Calculated properties

According to LDA+U, NiTa₂O₆ [P4₂/mnm] has a maximum local spin moment of 1.700 μ_B. Measurements on it find an ordered moment of 1.6 μB (for Ni, 1.5 K, neutron powder diffraction). At the HSE12s+SOC level, a sheet of TaMoSe4 [Cm] (1 layer) shows a calculated energy band gap of 0.4 eV. At the DFT (r2SCAN) level, the (110) surface of Y₅NiAu₄ [P4/mmm] (9.9 Å film) shows a calculated energy band gap of 0.0 eV. According to r2SCAN+rVV10, the (10-10) surface of BaMnP2Se8 [P-3] (5.3 Å film) (remark: doubtful: it includes the strain energy of another functional's geometry) has a γ_surf of 0.4 J m-2. According to HSE12s, a (0001) film of Pt2Cu (about 13 Å thick, with Ni for the outermost Pt) has a total magnetic moment per atom of 0.4 Bohr magnetons per atom. At the DFT (r2SCAN) level, the (110) surface of Ag2Cu3Al8 [Cmmm] (13.7 Å film) shows a workfunction of 4.3 eV. According to DFT (r2SCAN), sodium at the strontium position (Na(Sr)) in ordered Sr₀.₅Ca₀.₅Ga₂ [F4̄3m] (12.5% Na) (remark: doubtful: the k-mesh, or the interpolation on it, may be too coarse) has an electronic density of states near the Fermi level (within about 0.4 eV) of 0.491 states/eV per atom. According to SG4, Ru2NiAl3 [P4/mmm] has an electronic density of states near the Fermi level (within about 0.2 eV) of 0.597 states/eV per atom. At the DFT (r2SCAN) level, a neutral strontium antisite on the lanthanum site (Sr(La)) in SrLaCu₂As₂ [P3̄m1] (24-atom cell, from the pure elements) shows a formation enthalpy of 0.6 eV. At the B3PW91 level, AlVO4 [F-43m] shows a calculated max. energy gap near EF of 5.236 eV and a calculated E_LUMO − E_HOMO of 5.236 eV. According to HSE06+D3(BJ), As₂S₃ [C2] has a calculated energy band gap of 1.2 eV. Experimentally, As2S3 (amorphous) has an optical gap of 2.32 eV (298 K, Tauc gap). At the hybrid DFT (HSE06) level, a neutral silicon vacancy (V(Si)) (site 1 of 6) in ordered Sn₀.₀₆₂₅Ge₀.₅₆₂₅Si₀.₃₇₅ [R3m] (48-atom cell, from the pure elements) (remark: doubtful: it includes the strain energy of another functional's geometry) shows a formation enthalpy of 3.2 eV.